Calculated properties

compound, symmetry, case, functional, result, expt.
ZrGe7O16, I-4, -, hybrid DFT (HSE06), volume 18 Å³/atom, -
Ti5Re2O14, P21/c, (2 1 -1) facet, DFT (r2SCAN), surface energy 0.9 J/m2, -
VBr3, R-3, -, r²SCAN+rVV10, formation energy -1.2 eV/atom, formation enthalpy = -107 kcal/mol (298 K)
AgCO2, P21/c, -, G₀W₀@r²SCAN, calculated band gap by G0W0 4.40 eV, -
CsTaN2, I-42d, -, hybrid DFT (HSE06), calculated least direct gap 3.32 eV, "CsTaN2 (Fd-3m): band gap = 2.2 eV (powder, diffuse reflectance)"
Ta2W4Mo3, P3m1, -, DFT (r2SCAN), formation energy -0.1 eV/atom, -
orthorhombic perovskite CdTiO3, Pnma, -, DFT (r2SCAN), volume 11 Å³/atom, CdTiO3 (Pna21): volume = 11.03 Å³/atom (diffraction)
PbBiCuO2Se, P4/nmm, orbitals: Bi Cu O Pb Se, r²SCAN+rVV10, share of Bi p at the bottom of a free layer's empty states 65 %; share of Cu s at the bottom of a free layer's empty states 5 %; share of Cu d at the bottom of a free layer's empty states 1 %; share of O s at the bottom of a free layer's empty states 6 %; share of O p at the bottom of a free layer's empty states 3 %; share of Pb s at the bottom of a free layer's empty states 2 %, -
Li4TiO4, Cmcm, (1 1 0) facet, r²SCAN+rVV10, surface energy 0.7 J/m2, -
wurtzite BeSe, -, -, hybrid DFT (HSE06), calculated least direct gap 4.98 eV; calculated band gap with spin-orbit coupling 3.95 eV; density 4.28 g/cm³; energy above competing phases 7 meV/atom, "BeSe (F-43m): band gap = 4.0 eV; BeSe (sphalerite, F-43m): density = 4.315 g/cm³; BeSe (zincblende, F-43m): smallest direct gap = 5.5 eV (direct gap at zone centre)"
ZnIn6Al2GeN10, P1, -, DFT (r2SCAN), calculated least direct gap 1.03 eV, -
LaNi4Si, Cmmm, -, DFT (r2SCAN), net magnetic moment 0.0 μB/atom, -